Computed values

NiZnSn2 (space group P-3m1); GGA-PBE; bulk modulus B_0 73 GPa
ordered Ga₀.₅Al₀.₅As₀.₅Sb₀.₅ (space group R3m); PET-OMat-S (machine-learned potential); bulk modulus B_0 53 GPa
ordered AlP₀.₅As₀.₂₅Sb₀.₂₅ (space group P4̄2m); GGA-PBEsol; bulk modulus B_0 73 GPa
ordered Zr₀.₅Ti₀.₅Si (space group Pmmm); PET-OMAD-S (machine-learned potential); bulk modulus B_0 124 GPa
CuAu-ordered GaAlAs2 (space group P-4m2); PET-MAD-S 1.6 (machine-learned potential); bulk modulus B_0 67 GPa
Sr₂SbF (space group P4/mmm); SevenNet-0 (machine-learned potential); bulk modulus B_0 35 GPa
Ta3NbC4 (space group R-3m); PET-MAD-S 1.6 (machine-learned potential); bulk modulus B_0 244 GPa
B2 CoAl (space group Pm3̄m); PET-OMat-S (machine-learned potential); bulk modulus B_0 176 GPa; vs observed: bulk modulus = 162 GPa